Computed values

Cd4ZnTe5 in Imm2, -3% biaxial strain in the (001) plane
functional: vdW-DF-C09
ΔE vs. the undeformed cell: 7.837 meV atom⁻¹
mean in-plane stress σ∥ (positive = tensile): -1.282 GPa

tetragonal CrMnCuGa in #99, at 12 GPa
functional: PBE
magnetic moment per atom: 0.00 Bohr magnetons per atom

rhombohedral LiSr3IrO6 in #167, -0.5% biaxial strain in the (0001) plane
functional: PBEsol
magnetic moment per atom: 0.18 Bohr magnetons per atom

trigonal Co2CuAl in #156
functional: PBEsol
density of states within about 0.2 eV of the Fermi energy: 0.864 states/eV per atom
Fermi velocity averaged over the Fermi surface: 2.694 10⁵ m/s
spin polarisation near the Fermi level: -56.66 %
highest spin magnetic moment among all atomic sites: 1.671 μ_B

monoclinic Al2TaNbO8 in #8
functional: HSE06@PBE
theoretical Eg^dir: 5.941 eV

orthorhombic Cs2MnS2 in #72, +0.75% uniaxial strain along [001]
functional: PBEsol
unit cell dimension a: 7.201 Å
lattice parameter b: 13.72 Å
lattice parameter c: 6.438 Å
calculated density: 4.019 g/cc
⟨dNN⟩: 2.851 Å
shortest Cs nearest-neighbour distance: 3.505 Å
observed: Cs2MnS2 (Ibam): a = 7.589, b = 13.781, c = 6.414 Å (diffraction, on the paper's own axes)

monoclinic ordered Ga0.25Al0.75As in #8, +1.5% shear strain between [001] and [010]
functional: r2SCAN
orientationally averaged effective hole mass (harmonic average): 0.280 m_e
ΔE vs. the undeformed cell: 0.729 meV atom⁻¹
shear component of the stress tensor: 0.680 GPa

trigonal ordered Ga0.5Al0.5Sb in #156
functional: PBEsol
remark: without LO-TO splitting
maximum zone-center phonon frequency (no LO-TO splitting): 316 cm⁻¹

tetragonal CdPb3SeTe3 in #123
functional: LDA
remark: doubtful: it includes the strain energy of another functional's geometry
enthalpy of formation: -0.32 eV atom⁻¹

trigonal SrZn2Sb2 in #164, -3% uniaxial strain along [11-20]
functional: r2SCAN
theoretical band-gap energy: 0.00 eV
observed: unstrained SrZn2Sb2 (P-3m1): band gap = 0.27 eV (polycrystal, thermal gap from the Seebeck maximum)

tetragonal scandium orthoniobate (ScNbO4) in #115, at 3 GPa
functional: PBEsol
atomic volume: 10.3 Å³ per atom

fluorite-type nickel disilicide, -1.2% biaxial strain in the (001) plane
functional: LDA
theoretical band-gap energy: 0.00 eV

tetragonal Sb4N5 in #87
functional: LDA
theoretical band-gap energy: 0.00 eV

trigonal BaSr2Zr3O9 in #164, on the lattice of BaSr2Ti3O9
functional: PBEsol
orientationally averaged effective hole mass (harmonic average): 0.568 m_e

rock-salt strontium monotelluride
functional: PET-OMat-S (machine-learned potential)
atomic volume: 38.0 Å³ per atom

orthorhombic TiTaMo2 in #47
functional: PBEsol
enthalpy of formation: -0.07 eV atom⁻¹

Fe2Pt2PdNi3 in Pmm2
functional: PBEsol
unit cell dimension a: 3.630 Å
lattice parameter b: 3.708 Å
lattice parameter c: 7.435 Å
calculated density: 13.02 g/cc
⟨dNN⟩: 2.556 Å
shortest Ni nearest-neighbour distance: 2.548 Å

GaAlNAs in R3m, -1% uniaxial strain along [0001]
functional: PBE
mean strain normal to the load axis: 0.274 %

tetragonal CsTlIBr in #123
functional: PET-MAD-S 1.6 (machine-learned potential)
G_Hill: 5.38 GPa
Young's modulus (Voigt–Reuss–Hill average): 14.12 GPa

orthorhombic Ga2Al3N4As in #44
functional: LDA
theoretical band-gap energy: 0.00 eV

tetragonal Ta3Mo3N4 in #99, +4.5% shear strain between [001] and [110]
functional: PBEsol
density of states within about 0.2 eV of the Fermi energy: 0.317 states/eV per atom
ΔE vs. the undeformed cell: 10.31 meV atom⁻¹
shear component of the stress tensor: 6.450 GPa

tetragonal Li2PbGeSe4 in #82
functional: PBE+D3(BJ)
CBM effective mass: 0.75 m_e

monoclinic WMo2S6 in #8, -1.5% biaxial strain in the (001) plane
functional: PET-MAD-S 1.6+D3(BJ) (machine-learned potential)
ΔE vs. the undeformed cell: 7.417 meV atom⁻¹
mean in-plane stress σ∥ (positive = tensile): -4.501 GPa

orthorhombic Te3O4 in #47, at 8 GPa
functional: PBE+D3(BJ)
longest center-to-vertex distance in the Te coordination polyhedron: 2.573 Å
ΔV/V0: -12.38 %